Simulation summary

Formula & Space group & Case & lab value & Theory & Result \\
\hline
lithium zinc phosphate & I$\bar{4}$, tetragonal & uniaxially strained by -1% along [001] & - & HSE06@PBE & computed direct gap E$_g$,dir 7.124 eV \\
La$_2$Lu$_2$N$_3$F$_3$ & Pm, monoclinic & biaxially strained by -1% in the (001) plane & - & DFT-r2SCAN & unit cell dimension a 5.994 Å; b-axis lattice constant 3.670 Å; c-axis lattice parameter 7.102 Å; theoretical density 7.732 g/cm3; ⟨d$_{NN}$⟩ 2.292 Å; shortest La–X distance (X in the first shell) 2.288 Å \\
ScTaC2 & R-3m & - & - & DFT-PBEsol & average volume per atom 11.4 Å³ per atom \\
nickel(II) bromide & P$\bar{3}$m1, trigonal & initially C2/m & NiBr2 (R-3m): band gap 3.5 eV (single crystal, 100 K, photoconductivity) & DFT (LDA) & computed bandgap 0.21 eV \\